crystal	symmetry	case	method	remark	calculated electronic band gap [eV]	expt.
tetragonal ZrGa3	#139	-	GGA-PBE	-	0.0	-
cubic Rb2SiF6	#225	-	GW (G0W0@PBE)	-	11.5	-
BN	Fmm2	at 2 GPa	r²SCAN	-	3.7	BN (phase not stated) at ambient pressure: band gap = 6.4 eV (300 K, indirect)
rhombohedral WSiC2	#160	-	r²SCAN	-	0.0	-
cubic K2Te	#225	+2% uniaxial strain along [001], other dimensions held	HSE06@PBE	-	2.8	-
NaCl-type SrTe	-	at 2 GPa	r²SCAN	-	2.0	SrTe (Fm-3m) at ambient pressure: smallest direct gap = 3.6 eV (optical spectroscopy)
LiAg3	Pm-3m	-	GGA-PBE	-	0.0	-
SrGaSnH	P3m1	on the lattice of BaGaSnH	LDA	doubtful: the gap is so narrow that the bands may be crossed or inverted	0.1	-
zinc-blende CdTe	F-43m	+2.25% biaxial strain in the (111) plane	LDA	-	0.4	unstrained CdTe (F-43m): band gap = 1.45 eV (298 K)
hexagonal TaHf2N3	#187	on the lattice of TaNb2N3	GGA-PBE	-	0.0	-
beta-NaN3	-	+1.6% biaxial strain in the (0001) plane	LDA	-	3.9	-
rock-salt MgO	-	-	rev-vdW-DF2	-	4.6	band gap = 7.7 eV (approximate)
antifluorite Na2S	-	at 3 GPa	GW (G0W0@PBE)	-	4.6	-
rock-salt SrSe	#225	at 2 GPa	GW (G0W0@PBE)	-	3.4	SrSe (NaCl type, Fm-3m) at ambient pressure: optical gap = 3.73 eV (300 K, absorption edge)
BeF2	P6222	-	r²SCAN	doubtful	8.9	-
w-AlN	-	-2% biaxial strain in the (0001) plane	PBE+D3(BJ)	-	4.6	unstrained AlN (wurtzite, P63mc): band gap = 6.0 eV (300 K)